DFT results

Calculations on ScFeGa5 [P4/mmm] with PET-OMat-S (machine-learned potential) (remark: without LO-TO splitting) yield a highest zone-center phonon frequency of 284 cm-1.
With MEAM (force field), we obtain for NiMn [R-3m] (remark: without LO-TO splitting) a highest zone-center phonon frequency of 272 cm-1.
With DFT (r2SCAN), we obtain for Ti2NbSi2 [P4/mbm] (uniaxial [110] strain of -3%) (remark: without LO-TO splitting) a highest zone-center phonon frequency of 501 cm-1.
Calculations on Y2IrSi [Amm2] with PET-OMat-S (machine-learned potential) (remark: without LO-TO splitting) yield a highest zone-center phonon frequency of 313 cm-1.
With DFT (PBEsol), we obtain for Ba3Sc2O6 [I4/mmm] (remark: without LO-TO splitting) a highest zone-center phonon frequency of 630 cm-1.
Calculations on Sr2Sb2O2S3 [C2/m] (+2.4% (001) biaxial strain) with DFT (PBEsol) (remark: without LO-TO splitting) yield a highest zone-center phonon frequency of 615 cm-1.
With DFT (r2SCAN), we obtain for t-zirconium(IV) oxide (+1% (100) biaxial strain) (remark: without LO-TO splitting) a highest zone-center phonon frequency of 645 cm-1. In the lab, unstrained ZrO2 (tetragonal, P42/nmc) shows a highest zone-centre phonon of 648 cm⁻¹ (powder, Raman spectroscopy).
With DFT (PBEsol), we obtain for ordered Mg0.4Hg0.2Zn0.4Te [R3m] (under 2 GPa pressure) (remark: without LO-TO splitting) a highest zone-center phonon frequency of 297 cm-1.
With DFT (PBEsol), we obtain for calcium pyrotantalate [Fd-3m] (under 5 GPa pressure) (remark: without LO-TO splitting) a highest zone-center phonon frequency of 926 cm-1.
With SevenNet-l3i5 (machine-learned potential), we obtain for V2NiPd5 [I4/mmm] (remark: without LO-TO splitting) a highest zone-center phonon frequency of 255 cm-1.
Calculations on Ti5Ir3 [P4/mmm] with hybrid DFT (HSE06) (remark: without LO-TO splitting) yield a highest zone-center phonon frequency of 365 cm-1.
Calculations on Zr4GaSnN2 [P-6m2] with DFT (PBEsol) (remark: without LO-TO splitting) yield a highest zone-center phonon frequency of 526 cm-1.
With DFT (PBEsol), we obtain for TiPt4Al [Cmmm] (remark: without LO-TO splitting) a highest zone-center phonon frequency of 361 cm-1.
Calculations on ordered Cs0.5K0.5MgSb0.25P0.75 [I4mm] (at the lattice parameters of Cs2K2Mg4SbAs3) with DFT (PBEsol) (remark: without LO-TO splitting) yield a highest zone-center phonon frequency of 321 cm-1.
Calculations on ordered Sn0.5Ge0.5 [P3m1] (+1.5% (11-20) biaxial strain) with GFN1-xTB (tight binding) (remark: without LO-TO splitting) yield a highest zone-center phonon frequency of 257 cm-1.
With DFT (r2SCAN), we obtain for ordered LiAl0.5Ga0.5I4 [C2] (uniaxial [001] strain of -1.5%) (remark: without LO-TO splitting) a highest zone-center phonon frequency of 340 cm-1.
Calculations on chalcopyrite zinc germanium diarsenide [I-42d] (uniaxial [100] strain of -3%) with DFT (PBEsol) (remark: without LO-TO splitting) yield a highest zone-center phonon frequency of 271 cm-1. As measured, unstrained ZnGeAs2 (I-42d) has a highest zone-centre phonon of 276 cm⁻¹ (room-temperature micro-Raman).
With DFT (PBEsol), we obtain for cristobalite-type germanium(IV) oxide [P41212] (uniaxially strained by +2.25% along [100], zero transverse strain) (remark: without LO-TO splitting) a highest zone-center phonon frequency of 916 cm-1. When unstrained GeO2 (rutile, P42/mnm) is measured, the highest zone-centre phonon is 870 cm⁻¹ (single crystal, nonpolarized backscattering Raman).
With DFT (PBEsol), we obtain for RbK4CuO2Te [P4/mmm] (at the lattice parameters of RbK4CuO2Se) (remark: without LO-TO splitting) a highest zone-center phonon frequency of 646 cm-1.
Calculations on ordered Mg0.5Cd0.5O [R-3m] (+2.4% (0001) biaxial strain) with DFT (r2SCAN) (remark: without LO-TO splitting) yield a highest zone-center phonon frequency of 496 cm-1.
Calculations on ScPt2Zn3 [P6/mmm] (+1% biaxial strain in the (0001) plane) with PET-MAD-S 1.6 (machine-learned potential) (remark: without LO-TO splitting) yield a highest zone-center phonon frequency of 289 cm-1.
Calculations on La4S2TeSeH4 [C2/m] (+0.75% biaxial strain in the (010) plane) with DFT (PBEsol) (remark: without LO-TO splitting) yield a highest zone-center phonon frequency of 1066 cm-1.
With hybrid DFT (HSE06), we obtain for NiCu3Ga2 [P-3m1] (remark: without LO-TO splitting) a highest zone-center phonon frequency of 254 cm-1.
With DFT (r2SCAN), we obtain for dilead trioxide [P21/c] (uniaxial [100] strain of +3%) (remark: without LO-TO splitting) a highest zone-center phonon frequency of 566 cm-1.